First-principles data

formula	space group	case	functional	remark	result	observed
cubic antiperovskite Ca3GeO	-	-	LDA	without LO-TO splitting	highest zone-center phonon frequency 378 cm⁻¹	-
W3Ag	P2/m	-	PET-OMat-S (machine-learned potential)	without LO-TO splitting	highest zone-center phonon frequency 201 cm⁻¹	-
trigonal Zn2Hg2S3Te	P3m1, #156	-	PET-OMat-S (machine-learned potential)	-	bulk modulus 49 GPa	-
hexagonal Pb2RbPBr2	P-6m2, #187	-	PBE	doubtful: the gap is so narrow that the bands may be inverted	hole mass (harmonic mean over directions) 0.457 m_e	-
monoclinic Mo3NbS7Se	Pm, #6	under biaxial strain of +3% in the (001) plane	r²SCAN+rVV10	-	density of states within about 0.4 eV of the Fermi level 0.262 states/eV per atom	-
rhombohedral MoRuN2	R-3m, #166	under an applied pressure of 2 GPa	PBE+SOC	-	density of states within about 0.2 eV of the Fermi level 0.713 states/eV per atom; mean Fermi velocity 4.409 10⁵ m/s	-
Sn3Ge3Si2	P3m1	-	SevenNet-0 (machine-learned potential)	-	formation energy 0.09 eV per atom	-
orthorhombic Sn2CdMgPbS5	Amm2, #38	-	r2SCAN	-	density of states within about 0.4 eV of the Fermi level 0.047 states/eV per atom	-
monoclinic Cu3Ni2	C2/m, #12	under biaxial strain of +0.75% in the (100) plane	EAM (force field)	-	volume 11.7 Å³ per atom	-
D022 Ni3V	-	-	PET-OMat-S (machine-learned potential)	-	volume 11.2 Å³ per atom	volume = 11.14 Å³/atom (diffraction)
CuAu-ordered AlGaN2	P-4m2, #115	under biaxial strain of -1% in the (001) plane	PBE	-	volume 11.1 Å³ per atom	-
hexagonal manganese diboride (MnB2)	P6/mmm, #191	under biaxial strain of -3.6% in the (11-20) plane	MACE-MPA-0 (machine-learned potential)	not the ground state; without LO-TO splitting	highest zone-center phonon frequency 964 cm⁻¹	-
monoclinic NbMn3Ag2O8	C2/m, #12	-	r2SCAN	-	net magnetic moment 0.29 μB per atom	-
delta3-molybdenum mononitride	-	uniaxial [0001] strain of +2.4%	PBEsol	-	volume 9.9 Å³ per atom	unstrained MoN (P63mc): volume = 10.01 Å³/atom (diffraction)
rhombohedral AlCu6Pt	R-3m, #166	-	SevenNet-l3i5 (machine-learned potential)	-	lowest optical phonon at the zone centre (negative if imaginary) 58.35 cm⁻¹	-
tetragonal NbHfSrBaO6	P42/mmc, #131	-	AM05	-	density of states within about 0.4 eV of the Fermi level 0.225 states/eV per atom	-
TiSnS3Se	P3m1	-	PBE+D3(BJ)	-	density 4.434 g/cm³; mean distance to the nearest neighbour 2.516 Å; lattice constant a 3.557 Å; lattice constant c 11.68 Å; mean distance from the Ti site to its 6 nearest neighbours 2.508 Å	-
rhombohedral In4C2Ge	R3m, #160	-	rev-vdW-DF2	-	volume 20.8 Å³ per atom	-
HgZnBr4	-	sheet, in-plane strain: +2.4%, biaxial	SCAN	-	electron affinity 4.97 eV	-
orthorhombic Sn14Co3Dy6	Pmm2, #25	-	PBE	-	volume 24.0 Å³ per atom	-
rhombohedral TiWCSi	R3m, #160	-	PET-MAD-S 1.6 (machine-learned potential)	-	formation energy -0.44 eV per atom	-
rhombohedral potassium germanium iodide (KGeI3)	R3m, #160	-	r2SCAN	-	density 3.722 g/cm³; mean distance to the nearest neighbour 2.939 Å; lattice constant a 8.276 Å; lattice constant c 11.11 Å; mean distance from the K site to its 12 nearest neighbours 4.291 Å	-
monoclinic VLiNaO2	Cm, #8	-	PBE	-	shortest distance from Li to its first shell of neighbours 1.982 Å; longest distance from Li to its first shell of neighbours 1.983 Å	-
SnO	Pmn21	+1.8% shear strain between [001] and [100]	r²SCAN+D3(BJ)	-	computed smallest direct gap 2.185 eV	unstrained SnO (P4/nmm): smallest direct gap = 2.5 eV
orthorhombic niobium digermanide (NbGe2)	Pnma, #62	-	PBE	-	formation energy -0.26 eV per atom	NbGe2 (hexagonal, P6222): formation enthalpy = -0.301 eV/atom (298 K, derived from disproportionation temperature and thermodynamic data)
rhombohedral AlScAs2	R-3m, #166	-	PET-OMAD-S (machine-learned potential)	-	formation energy -0.75 eV per atom	-
ε-Ag3Sn	Pmmn	-1.6% biaxial strain in the (001) plane	PBEsol	-	lattice constant a 4.711 Å; lattice constant b 5.836 Å; lattice constant c 5.216 Å; density 10.24 g/cm³; mean distance to the nearest neighbour 2.901 Å; shortest distance from Ag to its first shell of neighbours 2.894 Å	Ag3Sn (Pmmn): a = 2.99, c = 4.81 Å (on the paper's own axes); unstrained Ag3Sn (Cu3Ti type (oP8), Pmmn): density = 9.93 g/cm³
orthorhombic MoWO6	Cmcm, #63	Cmcm-ordered, unlike-pair fraction 67%	PBEsol	-	density 5.620 g/cm³; mean distance to the nearest neighbour 1.812 Å; lattice constant a 7.512 Å; lattice constant b 7.916 Å; lattice constant c 7.469 Å	-
monoclinic GeSn2N4	Pm, #6	under an applied pressure of 6 GPa	PET-OMAD-S (machine-learned potential)	-	volume 14.0 Å³ per atom	-
monoclinic GeSSe	Cc, #9	-	LDA	-	computed band gap 1.73 eV	-
cubic niobium mononitride	-	same cell size and shape as HfN	PBE	-	density of states within about 0.2 eV of the Fermi level 0.547 states/eV per atom	-
trigonal MoHfCAs	P3m1, #156	-	PET-OMAD-S (machine-learned potential)	-	lowest optical phonon at the zone centre (negative if imaginary) 115.5 cm⁻¹	-